DFT results

Compound & Case & Theory & Volume [Å³ per atom] & experimental value \\
\hline
cubic perovskite CaMoO$_{3}$ & at 6 GPa & PW91 & 12 & CaMoO3 (Pnma) at ambient pressure: volume 11.84 Å³/atom (diffraction) \\